First-principles data

According to PBEsol, Al1 Cu1 Ru1 (110) (F-43m, no. 216) (9.9 Å thick film) has a calculated bandgap of 0.00 eV.

At the r2SCAN level, a neutral C interstitial in Ca3Sr (Pm-3m) (32-atom cell) shows a largest displacement of a host atom of 0.285 angstrom.

According to r2SCAN, ordered Hf$_{0.25}$Zr$_{0.75}$N (Cmmm, no. 65) has a DOS near E$_{F}$ (about ±0.4 eV) of 0.320 states/eV per atom.

According to r2SCAN, the neutral silicon vacancy in ordered LiGaSi$_{0.5}$Ge$_{0.5}$ (P-4m2, no. 115) (pure-element reservoirs, 24-atom supercell) has a formation energy of 1.70 eV.

According to PBE, ordered Hf$_{0.5}$Zr$_{0.5}$C (010) (Pmmn, no. 59) (4.6 Å thick film) has a DOS near E$_{F}$ (about ±0.2 eV) of 0.115 states/eV per atom.

According to rev-vdW-DF2, Bi substituting for Sn in TaSn2Se6 (P-3m1) (1 in 8) (remark: doubtful: it includes the strain energy of another functional's geometry) has a substitution energy E$_{sub}$ of 0.77 eV.

At the HSE03 level, a 2D sheet of ordered In$_{0.5}$Ga$_{0.5}$Te (P6$_{3}$mc, no. 186) (layer number N = 1) shows a calculated minimum direct energy gap of 1.998 eV.

According to HSE06@PBE, a 2D sheet of Hg1 Se2 Sn1 (Cm, no. 8) (thickness of 2 layers) has an ionization energy of 5.78 eV.

According to PBE+D3(BJ), a sheet of BiSb3S3Te3 (Cm) (1 layer) has a cleaving energy of 0.45 J/m^2.

According to r2SCAN+rVV10, Co1 Si4 Ti1 (010) (Amm2, no. 38) (6.9 Å thick film) (remark: doubtful: it includes the strain energy of another functional's geometry) has a surface formation energy of 1.53 J/m^2.

According to PBEsol, Br1 Cl4 Na4 Tl1 (11-20) (R-3m, no. 166) (4.1 Å thick film) has a nearest-neighbor distance averaged over all atoms of 2.679 angstrom, a slab thickness d between the centres of the outermost atoms of 2.372 angstrom and a shortest nearest-neighbor distance of 2.641 angstrom.

At the PET-OMat-S (machine-learned potential) level, the (11-20) surface of Co2NiSi6 (P-3m1) (3.8 Å film) shows a surface formation energy of 1.50 J/m^2.

At the PBE level, silicon at the arsenic position (5-fold site) in CaBe2Ge2-type LaNi$_{2}$As$_{2}$ (25% Si-doped) shows a lattice constant a of 4.246 angstrom, a lattice parameter c of 9.499 angstrom, a mean dopant–neighbour distance over the 5 closest atoms of 2.415 angstrom and a change in cell volume per atom of -1.118 %.

At the r2SCAN+D4 level, the (111) surface of L12 MgAg3 (Pm-3m) (7.1 Å film) shows a work function φ of 4.25 eV.

According to PBEsol, Ag1 Al1 Li2 (110) (F-43m, no. 216) (4.4 Å thick film) has a surface formation energy of 0.88 J/m^2.

At the PBEsol level, the (10-11) surface plane of AlB$_{2}$ (aluminium diboride) (P6/mmm, no. 191) (12.2 Å thick film) shows a DOS near E$_{F}$ (about ±0.2 eV) of 0.111 states/eV per atom.

At the r2SCAN level, tin at the germanium position (site 2 of 2) in C3 Ge2 Pb1 (P3m1, no. 156) (substituted fraction x = 1/8) shows a lattice constant a of 3.428 angstrom, a lattice parameter c of 8.727 angstrom, a mean dopant–neighbour distance over the 3 closest atoms of 2.189 angstrom and a change in cell volume per atom of 2.643 %.

At the vdW-DF-C09 level, nickel at the cobalt position in full-Heusler MnCo$_{2}$Ge (6.25% Ni-doped) shows a DOS near E$_{F}$ (about ±0.4 eV) of 0.477 states/eV per atom, a total spin magnetic moment of the cell of 40.89 Bohr magnetons and a highest spin magnetic moment among all atomic sites of 3.036 Bohr magnetons.

According to r2SCAN, ZrB12 (Fm-3m) has a calculated bandgap of 0.00 eV. In the lab, ZrB12 (Fm-3m) shows a band gap of 0 eV (a metal, no gap).

According to rev-vdW-DF2, a neutral Mo-on-Te antisite (site 5 of 7) in Mo4SeTe7 (P3m1) (36-atom cell, from the pure elements) has a formation energy of 3.94 eV.

According to PBEsol, Cd1 Mg1 O3 Zn1 (Cm, no. 8) has an E$_{f}$ of -1.70 eV per atom.

At the PBE level, the (10-10) surface plane of cadmoselite (cadmium(II) selenide) (11.2 Å thick film) (remark: doubtful: it includes the strain energy of another functional's geometry) shows a surface formation energy of 0.23 J/m^2.

According to PBEsol, Al2 C1 Te1 (11-20) (R3m, no. 160) (9.0 Å thick film) has a calculated minimum direct energy gap of 0.585 eV.

At the AM05 level, a substitutional zinc impurity in fcc platinum (substituted fraction x = 1/27) (remark: doubtful: it includes the strain energy of another functional's geometry) shows a substitution energy E$_{sub}$ of -1.54 eV.

According to r2SCAN, a 2D sheet of Nb3 S2 Te6 W1 has a DOS near E$_{F}$ (about ±0.4 eV) of 0.478 states/eV per atom and an alloy formation energy referenced to the corresponding W$_{2}$Te$_{3}$S and Nb$_{2}$Te$_{3}$S sheets of -4.833 meV/atom.

According to PBE+D3(BJ), the neutral sulfur self-interstitial in S8 Sn1 Ti3 (P-3m1, no. 164) (calculated in a cell of 36 atoms) (remark: doubtful: the average over energy may be far from the value at the Fermi level itself, and can even change the other way) has a DOS near E$_{F}$ (about ±0.4 eV) of 0.153 states/eV per atom.

According to revPBE, Nb2C (P-3m1) has a calculated bandgap of 0.00 eV. When NbC0.5 (alloy, orthorhombic) is measured, the band gap is 0 eV (a metal, no gap).

According to r2SCAN, ordered Sn$_{0.125}$Si$_{0.375}$Ge$_{0.5}$ (Fmm2, no. 42) has a mixing enthalpy with respect to Pmma SnGe and Pmma SiGe of 21.95 meV/atom.

At the PBEsol level, Ag4 S4 Ti1 (I-42m, no. 121) shows an E$_{f}$ of -0.48 eV per atom.

According to LDA, a sheet of 4H-SnS2 (P63mc) (2 layers) has an ionization energy of 6.86 eV. When SnS2 (P-3m1) is measured, the ionisation energy is 6.44 eV (single crystal, 300 K, slight surface contamination, possible band bending, XPS).

According to RPBE, a 2D sheet of ordered TiSTe$_{0.25}$Se$_{0.75}$ (P3m1, no. 156) (thickness of 2 layers) has a DOS near E$_{F}$ (about ±0.2 eV) of 0.264 states/eV per atom.

At the PBE level, orthorhombic osmium diboride (100) (Pmmn, no. 59) (4.3 Å thick film) shows a nearest-neighbor distance averaged over all atoms of 1.880 angstrom, a slab thickness d between the centres of the outermost atoms of 2.768 angstrom and a shortest nearest-neighbor distance of 1.720 angstrom.